Computed values

rSCAN run on NbS2, two-dimensional (2D) nanosheet (remark: doubtful) finished: electronic DOS in a window of about ±0.4 eV centered on the Fermi energy = 0.666 states/eV per atom
DFT-PBEsol run on tetragonal Ru2TaTi(110) surface (P4/mmm), film 6.6 angstroms in thickness finished: calculated E_gap = 0.00 eV
PBE+D3(BJ) run on hexagonal GaInSSe (P-6m2), neutral Se-site vacancy, supercell size: 32 atoms finished: average displacement of first-nearest-neighbor atoms away from the defect site = -0.269 Å, maximum host-atom displacement Δr_max = 0.277 Å
DFT-PBE run on hexagonal MoHfN2(11-20) surface (P-6m2), film 7.3 angstroms in thickness (remark: doubtful: it includes the strain energy of another functional's geometry) finished: surface energy = 2.19 J/m²
DFT-PBEsol run on trigonal GaBP2 (P3m1) finished: elastic Debye temperature θD = 611.4 K
PW91 run on orthorhombic Ta2CN (Imm2) finished: electronic DOS in a window of about ±0.2 eV centered on the Fermi energy = 0.510 states/eV per atom
PBE0@PBE run on 3C-SiC (F-43m), (110) surface, 9.2 Å film, hydrogen-capped finished: electron affinity χ = 2.42 eV
DFT-r2SCAN run on trigonal Zn2SeTe(11-20) surface (P3m1), film 6.3 angstroms in thickness finished: mean distance to the closest neighbouring atom = 2.452 Å, film thickness measured between the outermost atomic centers = 4.685 Å, shortest interatomic distance = 2.376 Å
PET-MAD-S 1.6+D3(BJ) (machine-learned potential) run on beta-Si3N4 finished: volume = 10.3 Å3/atom; vs measured: volume 10.42 Å³/atom (diffraction)
PET-MAD-S 1.6 (machine-learned potential) run on rhombohedral Cd2SSe(11-20) surface (R3m), film 6.4 angstroms in thickness finished: surface energy = 0.44 J/m²
LDA (VWN) run on trigonal WSSe (P-3m1) finished: directionally averaged hole effective mass (harmonic mean) = 0.764 m₀
RPBE run on orthorhombic In5P4As(100) surface (Imm2), film 4.2 angstroms in thickness (remark: doubtful: it includes the strain energy of another functional's geometry) finished: surface energy = 0.39 J/m²
DFT-PBE run on spinel ZnY2Se4 finished: volume = 27.3 Å3/atom
MACE-MPA-0+D3(BJ) (machine-learned potential) run on rhombohedral Sb2SeTe2 (R3m) finished: volume = 29.5 Å3/atom; vs measured: Sb2SeTe2 (R-3m): volume 30.32 Å³/atom (302 K, diffraction)
DFT-PBE run on MoAl5 (C2/c), Sn substituting for Al (next to 10 Al and 2 Mo), 1 in 30 finished: substitution energy E_sub = 1.45 eV
DFT-PBE run on monoclinic TiMgO3(001) surface (C2/m), film 19.1 angstroms in thickness finished: electron affinity χ = 3.73 eV
DFT-PBE run on tetragonal RuHfSr2O6 (I4/m) finished: net magnetic moment μ = 0.20 μB/atom
HSE06@PBE run on monoclinic MoWS2Se2 (Cm), two-dimensional (2D) nanosheet, 1 monolayer finished: calculated smallest valence-to-conduction band gap at the same k-point = 2.072 eV; vs measured: MoWS2Se2 (alloy, P63/mmc): optical gap 1.74 eV (nanostructure, UV-Vis absorbance)
DFT-PBE run on orthorhombic GaNaH4 (Cmcm), Li-on-Na substitution, 1 out of 6 finished: calculated largest energy gap near the Fermi level = 4.625 eV, calculated HOMO-LUMO energy gap ΔEHL = 4.625 eV
HSE06@PBE run on monoclinic Al4GaP4As(010) surface (Cm), film 3.9 angstroms in thickness finished: electron affinity χ = 3.43 eV
WC run on orthorhombic GeSiO4(110) surface (C2221), film 5.0 angstroms in thickness (remark: doubtful: it includes the strain energy of another functional's geometry) finished: surface energy = 0.60 J/m²
DFT-PBEsol run on 2H-ZnSe finished: volume = 22.4 Å3/atom; vs measured: volume 22.39 Å³/atom (diffraction)
DFT-PBEsol run on tetragonal CuLaSb2(100) surface (P4/nmm), film 6.5 angstroms in thickness finished: surface energy = 0.97 J/m²
DFT-r2SCAN run on In4PAsSb2 (Cm), Si substituting for Sb (site 2 of 2), under +3% of biaxial strain in the (001) plane (on the ordered crystal's own axes), 25% Si finished: electronic DOS in a window of about ±0.4 eV centered on the Fermi energy = 0.170 states/eV per atom
PET-MAD-S 1.6 (machine-learned potential) run on monoclinic W6Ta (C2/m) finished: ΔHf = -0.04 eV atom⁻¹
DFT-PBEsol run on monoclinic GaIn3Zn2Te8 (C2) finished: volume = 31.9 Å3/atom
DFT-PBEsol run on orthorhombic Co2VTiSi2 (Pmn21) finished: calculated E_gap = 0.00 eV
DFT-PBEsol run on YbMg2Sb2 (P-3m1), (0001) surface, 7.4 Å film (remark: 4f levels left out) finished: electron affinity χ = 2.63 eV
DFT-HSE06 run on monoclinic Mg2GeSiN4 (Pc), neutral Ge antisite on the Mg site (site 2 of 2), supercell size: 32 atoms finished: calculated HOMO-LUMO energy gap ΔEHL = 2.645 eV
DFT-PBE run on tetragonal PdCo (P4/mmm) finished: calculated density = 10.27 g/cm³, mean distance to the closest neighbouring atom = 2.659 Å, mean bond length at the Pd site for 12-fold coordination = 2.664 Å, mean bond length at the Co site for 12-fold coordination = 2.664 Å
DFT-PBEsol run on B1 CdTe finished: volume = 26.8 Å3/atom; vs measured: CdTe (F-43m): volume 34.01 Å³/atom (diffraction)
DFT (LDA) run on monoclinic PtTaS3Se (Pm), two-dimensional (2D) nanosheet, 2-layer slab finished: electronic DOS in a window of about ±0.2 eV centered on the Fermi energy = 0.601 states/eV per atom